First-principles data

Sc4Ag2ZnCd (space group C2/m)
functional: PBEsol
density of states within about 0.4 eV of the Fermi energy: 0.985 states/eV per atom
enthalpy of mixing ΔH_mix from the Pmma end members Sc2AgZn and Sc2AgCd: 8.269 meV/atom

MgIn2SnO6 (space group R3), neutral Mg antisite on the In site (MgIn) (site 2 of 2), supercell size: 40 atoms
functional: DSH
calculated E_gap (HOMO-LUMO): 0.000 eV
net magnetic moment of the simulation cell (spin only): 1 μB
largest local spin magnetic moment μ_spin: 0.150 μB

Cu2HgGeSe2Te2 (space group C2), Tl incorporated on the Hg sublattice (TlHg), 1 of 4 replaced
functional: PET-OMAD-S (machine-learned potential)
substitutional energy: 0.31 eV

Zr5Se4 (space group I4/m)
functional: PBEsol
ΔH_f: -1.23 eV/atom

MgCdSn2O6 (space group R3)
functional: SevenNet-0 (machine-learned potential)
bulk modulus B: 132 GPa

Fe3Ni4Ga (space group I4/mmm), (100) surface, 3.5 Å film
functional: r2SCAN
vacuum work function: 4.57 eV

MoNi2Si2(100) surface (space group P4/mbm), 13.4-Å-thick slab
functional: LDA
vacuum work function: 5.40 eV

orthorhombic perovskite CaZrO3(001) surface, 5.6-Å-thick slab
functional: vdW-DF2
CBM depth below vacuum: 2.31 eV

Ba2SrS3 (space group P-3m1), Ca incorporated on the Ba sublattice (CaBa), 1 of 18 replaced
functional: DSH
calculated width of the largest electronic gap close to E_F: 4.056 eV
calculated E_gap (HOMO-LUMO): 4.056 eV

Ni3Sb4O6F6 (space group I-43m), N incorporated on the O sublattice (NO), 1 of 12 replaced
functional: r2SCAN
remark: not the ground state
largest local spin magnetic moment μ_spin: 1.750 μB

Pd5Sn (space group R32), neutral H interstitial (H_i), supercell size: 24 atoms
functional: r2SCAN
maximum change in position of a host atom: 0.077 Å

IrZnIn2 (space group P63/mmc), neutral Ir-on-In antisite, 32-atom cell, from the pure elements
functional: r2SCAN+SOC
remark: doubtful: it includes the strain energy of another functional's geometry
E_f: 0.54 eV

Ti2TaRu4Al (space group R3m), neutral Ta monovacancy (VTa), supercell size: 32 atoms
functional: HSE06
density of states within about 0.4 eV of the Fermi energy: 0.368 states/eV per atom

Lu2TlF7(100) surface (space group Cmmm), 3.4-Å-thick slab
functional: PBEsol
CBM depth below vacuum: 3.10 eV

ordered Sc0.5In0.5N (space group P3m1), Y incorporated on the Sc sublattice (YSc) (site 2 of 2), 1 of 8 replaced
functional: AM05
calculated width of the largest electronic gap close to E_F: 1.207 eV
calculated E_gap (HOMO-LUMO): 1.207 eV

Mg3RuZn8 (space group P3m1), Cd incorporated on the Mg sublattice (CdMg) (next to 1 Mg, 3 Ru and 12 Zn), 1 of 9 replaced
functional: HSE06
substitutional energy: 0.68 eV

Fr2PdBr6 (space group Fm-3m), neutral Br monovacancy (VBr), supercell size: 36 atoms
functional: HISS
calculated width of the largest electronic gap close to E_F: 1.787 eV
calculated E_gap (HOMO-LUMO): 1.787 eV
net magnetic moment of the simulation cell (spin only): 1 μB
largest local spin magnetic moment μ_spin: 0.487 μB

IrGa2 (space group P-62m)
functional: HSE06
calculated band-gap energy: 0.00 eV

CaCu6Al6 (space group C2/m), neutral Al antisite on the Cu site (AlCu) (site 1 of 2), supercell size: 26 atoms
functional: AM05
density of states within about 0.4 eV of the Fermi energy: 0.257 states/eV per atom

SrRuIrGa2(100) surface (space group I-4m2), 10.6-Å-thick slab
functional: PBEsol
calculated band-gap energy: 0.00 eV

L12 Pt3Al, Li incorporated on the Pt sublattice (LiPt), 1 of 24 replaced
functional: PBEsol
density of states within about 0.4 eV of the Fermi energy: 0.553 states/eV per atom

Ca4SnGeTe6 (space group C2/m)
functional: PBE0
remark: doubtful: the cell and its end members may not have kept one structure
enthalpy of mixing ΔH_mix from the Immm end members Ca2SnTe3 and Ca2GeTe3: 0.597 meV/atom

LiCd2AlSe4 (space group I-4), Ga incorporated on the Al sublattice (GaAl), 1 of 5 replaced
functional: r2SCAN
substitutional energy: 0.85 eV

RbK4F5 (space group C2/m)
functional: PBEsol
remark: without LO-TO splitting
highest Γ-point phonon frequency: 252 cm^-1

FeRhSe2 (space group P-4m2), Te incorporated on the Se sublattice (TeSe), x_Te = 12.5%
functional: rVV10
remark: doubtful: the cells may be in different spin or electronic states, so their differences needn't come from the stated change
net magnetic moment of the simulation cell (spin only): 0.004 μB

wurtzite ZnTe (space group P63mc), Ta substituting for Zn, 1 in 18
functional: PET-OMat-S (machine-learned potential)
substitutional energy: 3.35 eV

Ta5Ru (space group P4/mmm), (110) surface, 4.5 Å film
functional: PBEsol
vacuum work function: 4.55 eV

1T-SnSe2 (space group P-3m1), P substituting for Se, 1 in 18
functional: HSE06+D3(BJ)
calculated width of the largest electronic gap close to E_F: 0.925 eV
calculated E_gap (HOMO-LUMO): 0.000 eV
measured: undoped SnSe2 (P-3m1): band gap = 1.2 eV (300 K, optical absorption)

Ge2TeS2 (space group Cc)
functional: r2SCAN+D3(BJ)
calculated width of the largest electronic gap close to E_F: 1.498 eV
calculated E_gap (HOMO-LUMO): 1.498 eV

In3AlAs2Sb2 (space group Pmm2), neutral As monovacancy (VAs) (next to 2 Al and 2 In), 32-atom host supercell, chemical potentials taken from the elemental phases
functional: HSE06
remark: doubtful: it includes the strain energy of another functional's geometry
E_f: 3.44 eV

TaPt5(010) surface (space group Cmmm), 17.7-Å-thick slab
functional: HSE06
calculated band-gap energy: 0.00 eV

ordered W0.5Mo0.5O3 (space group Pm), atomically thin sheet, layer number N = 1
functional: rev-vdW-DF2
calculated minimum direct band gap: 2.143 eV